Calculated properties

compound & symmetry & system & theory & remark & V/N [A^3/atom] & measured \\
\hline
Nb & Im-3m & - & MS2 & - & 18.1 & volume 18.56 Å³/atom (diffraction) \\
FeNi & R$\bar{3}$m, rhombohedral & - & MEAM (force field) & - & 11.5 & FeNi (P4/mmm): volume 11.49 Å³/atom (diffraction) \\
InAlSb2 & P3m1 & - & PET-OMat-S (machine-learned potential) & - & 33.3 & - \\
AlGaAs$_2$ & P3m1, trigonal & - & r2SCAN & - & 22.8 & - \\
rock-salt LiCl & - & - & LDA & - & 15.3 & volume 17.00 Å³/atom (diffraction) \\
ZrTi2VSi4 & Pmm2 & at 4 GPa & PET-MAD-S 1.6 (machine-learned potential) & - & 14.9 & - \\
AuMnSb & F-43m & - & PET-OMat-S (machine-learned potential) & not the ground state & 22.5 & volume 21.58 Å³/atom (diffraction) \\
SrPbTi2O6 & P4/mmm & - & PBE & - & 12.3 & - \\
CdZn3O4 & I-42m & - & TPSS & - & 13.1 & - \\
CuAuK$_6$O$_2$ & P$\bar{6}$m2, hexagonal & - & MACE-MPA-0 (machine-learned potential) & - & 32.6 & - \\
SrBiCuO3 & Cmcm & - & PBE+D3(BJ) & - & 15.1 & - \\
MnSe & Cmc2$_1$, orthorhombic & - & PET-OMat-S (machine-learned potential) & doubtful & 26.1 & MnSe (P63mc): volume 24.70 Å³/atom (diffraction) \\
Sb$_2$GaP$_3$ & P3m1, trigonal & - & PBEsol & doubtful: it relaxed to a cell whose proportions differ from the given one's by over 8% & 26.9 & - \\
rock-salt NaBr & Fm$\bar{3}$m, cubic & - & PBE & - & 27.5 & volume 26.64 Å³/atom (diffraction) \\
PdAuSn8 & C222 & +1.5% uniaxial strain along [010] & revPBE & - & 26.6 & - \\
BiSr$_4$Sb & Cmcm, orthorhombic & - & MACE-MPA-0 (machine-learned potential) & - & 38.7 & - \\
ZnHgCd$_2$S$_4$ & P3m1, trigonal & P3m1-ordered, unlike-pair fraction 20% & Stillinger-Weber (force field) & - & 23.5 & - \\
PbLaFe2O6 & R32 & - & PBEsol & - & 11.1 & - \\
TiTaGeSi3 & C222 & - & PET-OMat-S (machine-learned potential) & - & 14.9 & - \\
GeSi$_7$ & R3m, rhombohedral & - & LDA & - & 20.1 & - \\
InAuAs$_2$ & P4/mmm, tetragonal & - & SevenNet-l3i5 (machine-learned potential) & - & 21.4 & - \\
ScTe & P6$_3$/mmc, hexagonal & initial space group P63/mmc & PBEsol & - & 24.2 & volume 24.71 Å³/atom (293 K, diffraction) \\
Rb2K3Cl5 & C2/m & -1% biaxial strain in the (001) plane & SevenNet-0+D3(BJ) (machine-learned potential) & - & 28.0 & - \\
Pt$_7$Si$_4$ & Imm2, orthorhombic & pressurized to 2 GPa & optB88-vdW & - & 15.2 & - \\